Computed values

r2SCAN gives Sr₂Ag₆ZnIn [#12] an unscreened Drude plasma frequency ħω_p of 4.13 eV, a smallest principal value of unscreened ħω_p of 3.30 eV, a first (lowest) plasmon energy of 8.00 eV, a localized surface plasmon resonance quality factor −ε1/ε2 at 633 nm of 1.0, a solar absorptance of an opaque sample of 25 % and a luminous transmittance of a 10 nm thick film of 37 %.
r²SCAN+rVV10 gives the Mössbauer hyperfine parameters of 189Os in C₁₄H₁₂Cl₃N₅Os [#15] an isomer shift δ at the Os site referred to the iridium-189 source of -0.78 mm/s.
r2SCAN gives Ca₂Cu₁₅Zn₂ [#166] a real dielectric function ε1(633 nm) of -12 and an imaginary permittivity ε″ at 633 nm of 8.8.
r2SCAN predicts that Sr₃AuAl₃Si₂ [#189] has a mean atomic volume of 22.9 Å³/atom.
r²SCAN+rVV10 predicts that RbLaMgCl₆ [#163] has a mean atomic volume of 31.8 Å³/atom.
r²SCAN+rVV10 predicts that C₃H₁₄N₂O₁₁S₂U [#2] has a mean atomic volume of 9.0 Å³/atom. Experimentally, it has a volume of 9.16 Å³/atom (150 K, diffraction).
r2SCAN predicts that Ba₃Pt₄Sn₄ [#71] has a volume-normalised absorption cross-section of a small spherical particle in water over 400–700 nm of 28 μm²/μm³ and a volume-normalised absorption cross-section of a small spherical particle in water over 700–1350 nm of 6.4 μm²/μm³.
r²SCAN shifted to the HSE06 gap + SOC predicts that Rb₅PaSe₅ [#12] has a refractive index n (λ → ∞) of 2.05, an ε_inf of 4.19, a refractive index n (λ = 589 nm) of 2.26, a long-wavelength Δn of 0.043, a refractive-index anisotropy at 589 nm of 0.211 and an energy at which direct absorption first reaches 1 per micrometre of 2.37 eV.
r²SCAN+U predicts that V₆O₁₁F [#5] has a logarithmic derivative of the magnetic moment with respect to volume of 0.62 and a bulk modulus of 232 GPa.
r²SCAN+rVV10 predicts that C₂H₁₂F₆N₂Si [#58] has a zz component of the C electric-field-gradient tensor in its principal axis system of 4.17 ×10²¹ V/m² and an EFG asymmetry (C) of 0.06.
r2SCAN predicts that Zr3NbAl8 [R3m] has a number of electrons in occupied 4d states per Zr atom of 3.2, an occupied Zr 4d band center relative to the Fermi level of -1.99 eV, a number of electrons in occupied 4d states per Nb atom of 4.4, an occupied Nb 4d band center relative to the Fermi level of -1.97 eV, a number of electrons in occupied 3p states per Al atom of 2.3 and an occupied Al 3p band center relative to the Fermi level of -4.07 eV.
r2SCAN gives MgZrSe₂ [#194] a ΔEf of -1.43 eV per atom.